compound & symmetry & case & lab value & theory & result \\
\hline
Sb3GaPAs3 & Pmm2 & - & - & LDA & near-Fermi-level density of states (DOS, window half-width ≈ 0.2 eV) 0.227 states/eV per atom; Voigt–Reuss–Hill shear modulus 23.25 GPa; aggregate Young's modulus Y (VRH) 61.00 GPa \\
SnCdSi$_{2}$O$_{7}$ & C2 & +1.5% biaxial strain in the (001) plane, other dimensions held & - & PBE0@PBE & calculated E$_{g}$^dir 5.009 eV \\
ZrSe2 & - & sheet & - & r2SCAN & ionisation energy 6.0 eV \\
InGaN$_{2}$ (indium gallium nitride) & P3m1 & -0.75% uniaxial strain along [1-100] & In0.5Ga0.5N (alloy, wurtzite, P63mc): band gap 1.75 eV (film, 295 K, optical absorption) & HSE06@PBE & calculated electronic band gap 1.3 eV \\
vacancy-ordered double perovskite Cs2TeCl6 & Fm-3m & -0.5% uniaxial strain along [110] & - & PBEsol & calculated E$_{g}$^dir 2.772 eV \\
TiGe (titanium germanide) & P6$_{3}$/mmc & - & - & PBEsol & formation energy from the elements -0.4 eV per atom \\
Mn-Fe-Pd-Ni compound MnFePd$_{3}$Ni$_{3}$ & P4mm & -1.5% biaxial strain in the (001) plane, other dimensions held & - & LDA & near-Fermi-level density of states (DOS, window half-width ≈ 0.2 eV) 0.740 states/eV per atom; spin polarization P close to the Fermi level -26.97 %; largest atomic spin magnetic moment 3.430 μB \\
TiNbO$_{4}$ (titanium niobium oxide) & Pmma & - & - & r2SCAN & calculated electronic band gap 0.0 eV \\
In$_{6}$Te$_{3}$Se$_{2}$S & Cm & +1.12% shear strain between [010] and [001] & - & MACE-MPA-0+D3(BJ) (machine-learned potential) & strain-induced change in total energy 0.085 meV atom⁻¹; shear stress component 0.076 GPa \\
TiH$_{2}$Br$_{2}$ & Cmmm & - & - & PBE+D3(BJ) & theoretical density 3.153 g/cc; mean nearest-neighbour distance 2.051 Å; cell length a 3.708 Å; b-axis length 16.09 Å; length of lattice vector c 3.703 Å; mean distance d$_{avg}$ of the 2 nearest atoms from the H site 1.853 Å \\
titanium orthosilicate & F$\bar{4}$3m & - & - & HSE06 & calculated E$_{g}$^dir 6.123 eV \\
CrMnB$_{8}$ (chromium manganese boride) & C2/m & - & - & PBE & calculated electronic band gap 0.0 eV \\